First-principles data

Calculations on In2GaAlO6 (space group P-6m2) with MS2 (remark: doubtful) yield a hole conductivity effective mass (directional harmonic mean) of 1.934 mₑ.

In experiments on unstrained Ir (Fm-3m), the volume is 14.15 Å³/atom (diffraction). With DFT (PBE), we obtain for hcp Ir (space group P6$_3$/mmc, No. 194) (-3% biaxial strain in the (0001) plane) a mean atomic volume of 14.1 Å^3/atom.

Calculations on Hf$_2$W$_2$S$_7$Se (space group Pm, No. 6) (on the lattice of W2Mo2S7Se) with LAK yield a density of electronic states g(E) within roughly 0.4 eV on either side of the Fermi level of 0.391 states/eV per atom.

As measured, Rh3LaB (Pm-3m) has a volume of 15.27 Å³/atom (diffraction). Calculations on perovskite-type Rh$_3$LaB with DFT (PBEsol) yield a mean atomic volume of 15.1 Å^3/atom.

With DFT (PBEsol), we obtain for ZnCdS$_2$ (space group P3m1, No. 156) (P3m1 order with 25% unlike pairs) an a of 3.937 Å, a unit-cell edge length c of 13.07 Å, a ρ of 4.578 g/cm3 and a mean nearest-neighbour (NN) spacing of 2.390 Å.

Experiment gives unstrained TiN (Fm-3m) a volume of 9.49 Å³/atom (diffraction). With MEAM (force field), we obtain for δ-TiN (+1% biaxial strain in the (110) plane) a mean atomic volume of 9.7 Å^3/atom.

With DFT-LDA, we obtain for Al$_2$NP (space group P3m1, No. 156) (+6.75% shear strain between [0001] and [1-100]) a strain-induced change in total energy of 9.722 meV/atom and a σ$_{shear}$ of 3.041 GPa.

With DFT (PBE), we obtain for Sc4InN5 (space group I4/mmm) (+1.5% biaxial strain in the (001) plane) a mean atomic volume of 12.1 Å^3/atom.

With DFT (PBE), we obtain for an ultrathin sheet of Bi$_4$SeTe$_5$ (remark: doubtful: the k-points may have missed a band edge, or a crossing of bands) a calculated bandgap energy of 0.90 eV.

As measured, unstrained AlF3 (R-3c) has a static permittivity of 6. Calculations on cubic AlF$_3$ (+1.5% biaxial strain in the (111) plane) with DFT (PBEsol) yield a static relative permittivity of 4.8.

Calculations on CuSn (space group P63/mmc) (on the lattice of AuSn) with WC yield a density of electronic states g(E) within roughly 0.2 eV on either side of the Fermi level of 0.414 states/eV per atom and a mean magnitude of the group velocity on the Fermi surface of 10.12 10⁵ m/s.

With LAK, we obtain for TaLi$_2$SbO$_6$ (space group R3, No. 146) a calculated E$_g$^dir of 4.370 eV.

Calculations on NiCo$_2$Si$_6$ (space group C2/c, No. 15) with MACE-MPA-0 (machine-learned potential) yield an energy difference ΔE with respect to the Immm ordered configuration of 0.583 meV/atom.

Calculations on pyrochlore Ti$_2$Lu$_2$O$_7$ with vdW-DF2 yield a conduction-band effective mass of 1.08 mₑ.

With DFT (PBE), we obtain for Hg$_2$SeTe (space group P3m1, No. 156) (on the lattice of Cd2SeTe) a mean nearest-neighbour (NN) spacing of 2.736 Å and an average nearest-neighbor distance at the 4-coordinate Hg site of 2.782 Å.

Measurements on Ge (Fd-3m) find a shear modulus of 55 GPa (polycrystal, 298 K), a Young's modulus of 131.9 GPa (298 K), a C11 of 131.5 GPa (298 K), a C12 of 48.3 GPa (single crystal, 298 K) and a C44 of 67 GPa (diamond, single crystal). Calculations on α-Ge with DFT (PBEsol) yield a density of electronic states g(E) within roughly 0.2 eV on either side of the Fermi level of 0.018 states/eV per atom, a modulus of rigidity (Hill average) of 48.07 GPa, a Hill Young's modulus E$_H$ of 116.6 GPa, a C$_{11}$ of 114.7 GPa, a C$_{12}$ of 43.96 GPa and a C$_{44}$ of 59.01 GPa.